DFT results

## ordered InSe0.5S0.5 in #156, pressure: 1.5 GPa
PBE+D3(BJ) results
volume: 26 Å^3/atom

## Ni3Pd in Pmmn, spins ferromagnetic
PBE results
volume: 12 Å^3/atom

## Pt6InBi in #123
vdW-DF-cx results
electronic density of states near the Fermi level (within about 0.2 eV): 0.448 states/eV per atom

## V2Pt2SSe7 in P3m1
LDA results
remark: doubtful: it includes the strain energy of another functional's geometry
ΔE_f: -0.5 eV/atom

## IrNiGeSi in #31
PET-OMat-S (machine-learned potential) results
isotropic shear modulus μ (Hill approximation): 70.03 GPa
Young's modulus (Voigt–Reuss–Hill average): 184.1 GPa

## PbAs2O6 in #162
MS2 results
computed lowest direct bandgap: 2.677 eV

## delta-tantalum nitride
SevenNet-0 (machine-learned potential) results
volume: 11 Å^3/atom
lab value: TaN (P6/mmm): volume = 11.28 Å³/atom (diffraction)

## InLi3O2 in Cmme
PBEsol results
length of lattice vector a: 5.920 angstrom
b-axis lattice constant: 7.516 angstrom
lattice constant c: 7.452 angstrom
mass density: 3.358 g cm⁻³
mean nearest-neighbour distance: 1.930 angstrom

## zinc metastannate in #12
PBE results
volume: 13 Å^3/atom

## Li2InPb in Fm-3m
PET-MAD-S 1.6 (machine-learned potential) results
volume: 21 Å^3/atom

## TiTaRu2 in #123
PBEsol results
electronic density of states near the Fermi level (within about 0.2 eV): 0.777 states/eV per atom
average Fermi velocity: 3.150 10⁵ m/s

## antimony trisulfide in #12, uniaxial [100] strain of -3%
PBE+D3(BJ) results
remark: doubtful
electron band mass: 0.24 m₀

## wurtzite gallium nitride in #186
HSE06@PBE results
computed band gap E_g: 2.9 eV
lab value: band gap = 3.4 eV (wurtzite, optical)

## orthorhombic tridymite (SiO2) in C2221
PBE results
volume: 16 Å^3/atom
lab value: volume = 15.08 Å³/atom (diffraction)

## titanium monosilicide in #65
PBE results
electronic density of states near the Fermi level (within about 0.2 eV): 0.571 states/eV per atom

## Li3SrInTe4 in #215
PBE results
hole effective mass m_h* harmonically averaged over directions: 1.030 m₀
isotropic shear modulus μ (Hill approximation): 8.05 GPa
Young's modulus (Voigt–Reuss–Hill average): 21.96 GPa
C11: 39.96 GPa
C12: 20.17 GPa